Calculated properties

At the r2SCAN+rVV10 shifted to the HSE06 gap level, C11H11ClN2O6S in P-1 shows an onset of direct absorption at 1 per μm of 4.40 eV, a calculated onset above band gap of 0.16 eV, an onset of direct absorption at 10 per μm of 4.49 eV, a direct absorption at 589 nm of 0.00 per μm and an efficiency of an ideal solar cell 0.5 μm thick by direct absorption of 0.0 %.

At the r2SCAN meta-GGA level, rock-salt VN in Fm-3m shows a log moment slope with log volume of 1.91 and a hydrostatic bulk modulus of 270 GPa. Experiment gives VN (Fm-3m) a bulk modulus of 267.7 GPa (film, from elastic constants measured by line-focus acoustic microscopy).